Calculated properties

According to r²SCAN+D3(BJ), Bi$_{3}$Se$_{3}$O$_{2}$ [I4/mmm] has a cell volume per atom of 23 Å3/atom.
According to r²SCAN, Pu$_{4}$LuCo$_{3}$ [I4/mcm] (remark: doubtful) has a cell volume per atom of 21 Å3/atom.
At the r²SCAN+D3(BJ) level, C12H10Cl2HgN2O4 [P-1] (at 0.5 GPa) shows a cell volume per atom of 11 Å3/atom. Measurements on C12H10Cl2HgN2O4 (P-1) at ambient pressure find a volume of 11.63 Å³/atom (298 K, diffraction).
At the PET-OMAD-S (machine-learned potential) level, In3N2Sb [P31m] shows a cell volume per atom of 21 Å3/atom.
At the PBEsol level, Al$_{2}$PoTe$_{2}$ [Imm2] shows a cell volume per atom of 32 Å3/atom.
At the MACE-MPA-0 (machine-learned potential) level, TbLiS$_{2}$ [R$\bar{3}$m] shows a cell volume per atom of 21 Å3/atom.
At the GFN1-xTB (tight binding) level, Ir$_{8}$Ni [I4/mmm] (under uniaxial strain of -0.75% in the [100] direction) shows a cell volume per atom of 15 Å3/atom.
According to HSE06, NaSbTe$_{2}$ [C2/c] has a cell volume per atom of 33 Å3/atom.
At the HSE12s level, Hf$_{3}$Pd$_{2}$Al$_{3}$ [P$\bar{6}$2m] (under uniaxial strain of -3% in the [1$\bar{1}$00] direction) shows a cell volume per atom of 18 Å3/atom.
According to MS2, Tl2Se [P-3m1] has a cell volume per atom of 31 Å3/atom.
According to LDA, antifluorite Mg2Ge [Fm-3m] has a cell volume per atom of 21 Å3/atom.
At the PET-OMat-S (machine-learned potential) level, PdNi6Ag2In3 [P3m1] shows a cell volume per atom of 15 Å3/atom.
At the PET-MAD-S 1.6 (machine-learned potential) level, Cd2SnSSe2 [P-3m1] shows a cell volume per atom of 23 Å3/atom.
According to LDA, UCuP$_{2}$ [I4/mmm] has a cell volume per atom of 15 Å3/atom.
At the r²SCAN+D3(BJ) level, Ti$_{4}$S$_{5}$Te$_{3}$ [P3m1] shows a cell volume per atom of 22 Å3/atom.
At the LDA level, Sc$_{3}$GeN [Pm$\bar{3}$m] (at 3 GPa) shows a cell volume per atom of 15 Å3/atom.
At the SevenNet-0 (machine-learned potential) level, CaZn$_{7}$O$_{12}$ [Im$\bar{3}$] (biaxial ε$_{∥}$ = +3%, (001) plane) shows a cell volume per atom of 11 Å3/atom.
At the HSE06 level, LaTaN2O [Fmmm] (started as Fmmm) shows a cell volume per atom of 13 Å3/atom.
At the r²SCAN level, Sc$_{2}$S [P6$_{3}$mc] (at 3 GPa) shows a cell volume per atom of 20 Å3/atom.
At the HSE06 level, Fe3CoSi4 [R3] (remark: doubtful) shows a cell volume per atom of 11 Å3/atom.
At the PET-MAD-S 1.6 (machine-learned potential) level, trichromium dicarbide [Cmcm] (biaxial ε$_{∥}$ = +2%, (001) plane) shows a cell volume per atom of 9 Å3/atom. When unstrained Cr3C2 (Pnma) is measured, the volume is 9.02 Å³/atom (diffraction).
According to PBEsol, gallium orthoniobate [Pnc2] has a cell volume per atom of 11 Å3/atom. Experiment gives GaNbO4 (C2) a volume of 12.59 Å³/atom (diffraction).
According to r²SCAN, CGe13Si2 [P3m1] (-1% biaxial strain in the (0001) plane) has a cell volume per atom of 21 Å3/atom.
According to EAM (force field), AgCu$_{2}$Al [Pm] (under uniaxial strain of -1.2% in the [010] direction) has a cell volume per atom of 15 Å3/atom.
At the r²SCAN+rVV10 level, ZrFeNi6 [P4/mmm] shows a cell volume per atom of 12 Å3/atom.
According to EAM (force field), FeNi$_{2}$Au [R$\bar{3}$m] (biaxial ε$_{∥}$ = -1.5%, (0001) plane) has a cell volume per atom of 13 Å3/atom.
According to CHGNet 0.3.0 (machine-learned potential), BaFeCoO$_{6}$ [P312] (at 1.5 GPa) has a cell volume per atom of 14 Å3/atom.
At the GAM level, Pt2NiSn [P4/mmm] shows a cell volume per atom of 16 Å3/atom.
According to PBEsol, RuCo2NiAl2 [P3m1] (at 5 GPa) has a cell volume per atom of 11 Å3/atom.
According to PET-OMat-S (machine-learned potential), NaGaTe₂ [P-4m2, #115] ((001)-plane biaxial strain: +1%) has a cell volume per atom of 36 Å3/atom.
According to optPBE-vdW, Ag$_{2}$HgGeSOTe$_{2}$ [P1] (biaxial ε$_{∥}$ = +1%, (001) plane) has a cell volume per atom of 25 Å3/atom.
At the PBEsol level, bcc elemental tin [Im$\bar{3}$m] (at 1.5 GPa) shows a cell volume per atom of 25 Å3/atom. Experiment gives Sn (I41/amd) at ambient pressure a volume of 27.06 Å³/atom (298 K, diffraction).